{"formula": "kotoite-type Mg3(BO3)2", "experiment": "density 3.1 g/cm³ (kotoite)", "xc": "DFT (r2SCAN)", "shear modulus [GPa]": 86.2, "Young's modulus [GPa]": 213, "Poisson ratio": 0.24, "density [g/cm³]": 3.10, "hydrostatic bulk modulus [GPa]": 134, "universal anisotropy index": 0.29}
{"formula": "Fe6ZnP4", "sg": "Amm2", "xc": "DFT (r2SCAN)", "elastic constant (C11) [GPa]": 161, "elastic constant (C12) [GPa]": 92.2, "elastic constant (C13) [GPa]": 61.4, "elastic constant (C22) [GPa]": 251, "elastic constant (C23) [GPa]": 99.2, "elastic constant (C33) [GPa]": 225}
{"formula": "K3CeZr2Se6", "sg": "C2/m", "xc": "r2SCAN+rVV10", "nearest neighbours (Zr–Se) [Å]": 2.74, "nearest neighbours (Ce–Se) [Å]": 2.93, "nearest neighbours (K–Se) [Å]": 3.15}
{"formula": "Ca3Pd6Bi5", "sg": "Immm", "xc": "DFT (r2SCAN)", "mean Bader charge (Ca) [e]": 1.41, "mean Bader charge (Pd) [e]": -0.57, "mean Bader charge (Bi) [e]": -0.16}
{"formula": "C22H19NOSe", "sg": "P1", "xc": "r2SCAN+rVV10", "bulk modulus [GPa]": 11}
{"formula": "Y6Ir5Cu", "sg": "Immm", "xc": "DFT (r2SCAN)", "states at Fermi level with spin-orbit coupling [per eV per atom]": 0.42, "cohesive energy with spin-orbit coupling [eV/atom]": 5.79}
{"formula": "Ti2Fe3Sn2", "sg": "R3m", "xc": "DFT (r2SCAN)", "largest spin moment within a sphere [μB]": 2.74}
{"formula": "ordered Cs1.5K0.5ThSe3", "sg": "C2/m", "xc": "r2SCAN+rVV10", "formation energy [eV/atom]": -1.8}
{"formula": "C14H12O8S4", "sg": "P-1", "xc": "r2SCAN+rVV10", "shear modulus [GPa]": 7.1, "Young's modulus [GPa]": 18.2, "Poisson ratio": 0.28, "density [g/cm³]": 1.76, "hydrostatic bulk modulus [GPa]": 11.8, "universal anisotropy index": 4.0}
{"formula": "Sr2ScAlO5", "sg": "Cmc2_1", "xc": "r2SCAN shifted to the HSE06 gap", "onset of direct absorption at 1 per μm [eV]": 6.06, "theoretical onset above band gap [eV]": 0.44, "onset of direct absorption at 10 per μm [eV]": 6.47, "direct absorption at 589 nm [per μm]": 0.00, "efficiency of an ideal solar cell 0.5 μm thick by direct absorption [%]": 0.0}
{"formula": "K2NaCuF6", "sg": "Fm-3m", "xc": "DFT (r2SCAN)", "bulk over shear modulus": 1.70, "longitudinal sound speed [km/s]": 5.26, "transverse sound speed [km/s]": 3.02, "mean sound speed [km/s]": 3.35, "Debye temperature [K]": 417, "minimum lattice thermal conductivity [W/(m K)]": 1.1}
{"formula": "Nb2Mn3Ge", "sg": "R-3m", "xc": "DFT (r2SCAN)", "volume [Å³/atom]": 15}
{"formula": "MgTiNi2Sb2", "sg": "I-42d", "experiment": "MgTiNi2Sb2 (alloy, F-43m): band gap 0.22 eV (thermal activation of electrical conductivity)", "xc": "DFT (r2SCAN)", "theoretical band gap [eV]": 0.4}
{"formula": "Ba2SrCu3O6", "sg": "P4/mmm", "xc": "r2SCAN+U", "formation energy [eV/atom]": -1.9}
{"formula": "Cr4Mn3", "sg": "I4/mmm", "xc": "DFT (r2SCAN)", "net magnetic moment [μB/atom]": 0.0}
{"formula": "ordered CaPd2Ge1.5Si0.5", "sg": "P-4m2", "xc": "DFT (r2SCAN)", "absorption of a small sphere in water (400 to 700 nm) [μm²/μm³]": 36, "absorption of a small sphere in water (700 to 1350 nm) [μm²/μm³]": 3.7}
{"formula": "CoCrPaO6", "sg": "P-1", "xc": "r2SCAN+U", "field gradient Vzz (Cr) [×10²¹ V/m²]": 10.9, "field gradient's asymmetry (Cr)": 0.14, "quadrupole coupling size (Cr) [MHz]": 39.7, "highest NQR line (Cr) [MHz]": 19.9}
{"formula": "Ti3Ni2Pt2As4", "sg": "Pm", "xc": "DFT (r2SCAN)", "mean Bader charge (Ti) [e]": 1.48, "mean Bader charge (Ni) [e]": -0.17, "mean Bader charge (Pt) [e]": -0.82, "mean Bader charge (As) [e]": -0.62}
{"formula": "La6NTe5", "sg": "C2/m", "xc": "r2SCAN+rVV10", "electrons per atom (filled shells, Te 5s)": 1.6, "band centre from the Fermi level (filled shells, Te 5s) [eV]": -11.93, "electrons per atom (filled shells, Te 5p)": 4.4, "band centre from the Fermi level (filled shells, Te 5p) [eV]": -3.66}
{"formula": "La2Pd3GaSn4", "sg": "P-4m2", "xc": "DFT (r2SCAN)", "interband ε2 (0.5 eV)": 52, "interband ε2 (0.75 eV)": 25, "interband ε2 (1 eV)": 22, "interband ε2 (1.25 eV)": 20, "interband ε2 (1.5 eV)": 20, "interband ε2 (2 eV)": 18}
{"formula": "Co4SnSe8", "sg": "F-43m", "xc": "DFT (r2SCAN)", "bulk modulus [GPa]": 68}
{"formula": "Ca2Os2I", "sg": "P6_3/mmc", "xc": "r2SCAN+rVV10", "colour CIELAB (L*)": 61, "colour CIELAB (a*)": 0.00, "colour CIELAB (b*)": 5, "colour CIELAB (C*)": 5}
{"formula": "CaCuF4", "sg": "I4/mcm", "xc": "DFT (r2SCAN)", "field gradient Vzz (Ca) [×10²¹ V/m²]": 1.41, "field gradient's asymmetry (Ca)": 0.00, "quadrupole coupling size (Ca) [MHz]": 1.39, "highest NQR line (Ca) [MHz]": 0.299, "field gradient Vzz (Cu) [×10²¹ V/m²]": -14.3, "field gradient's asymmetry (Cu)": 0.03}
{"formula": "Ca2MgSn3Te6", "sg": "C2/m", "xc": "r2SCAN+rVV10", "bulk modulus [GPa]": 44}